Crystal	Space group	System	lab value	Functional	Remark	Highest-frequency Γ mode without LO–TO splitting [1/cm]
HfTiB2	#123	-	-	PBEsol	without LO-TO splitting	633
gamma-TiAl	P4/mmm	-	-	PBEsol	without LO-TO splitting	307
IrRhAl2	#123	-	-	PBEsol	without LO-TO splitting	343
zinc-blende MgSe	#216	-	-	PBEsol	without LO-TO splitting	271
AlAs	-	+1.6% strain applied along the [001] axis	unstrained AlAs (zinc blende, F-43m): highest zone-centre phonon 363 cm⁻¹ (Raman)	PET-OMAD-S (machine-learned potential)	without LO-TO splitting	349
rock-salt BaO	-	-	highest zone-centre phonon 146 cm⁻¹ (infrared TO mode)	LDA	without LO-TO splitting	107
ZnSiN2	#156	-	-	PBE	without LO-TO splitting	985
Al2GaN3	#139	-	-	PET-OMAD-S (machine-learned potential)	without LO-TO splitting	716
LiMgPtSn	#216	-	-	PET-OMAD-S (machine-learned potential)	without LO-TO splitting	340
hcp Ru	P63/mmc	-	-	LDA	without LO-TO splitting	270
chalcopyrite GaAlAs2	-	-	-	PBEsol	without LO-TO splitting	358
CuAl3	I4/mmm	-	-	PBEsol	without LO-TO splitting	344
B3 BeS	-	-	-	PBEsol	without LO-TO splitting	576
B2 YAu	Pm-3m	-	-	r2SCAN	without LO-TO splitting	100
CdZnTe2	#115	-	-	PBEsol	without LO-TO splitting	183
Al3P2As	#156	-	-	PBEsol	without LO-TO splitting	434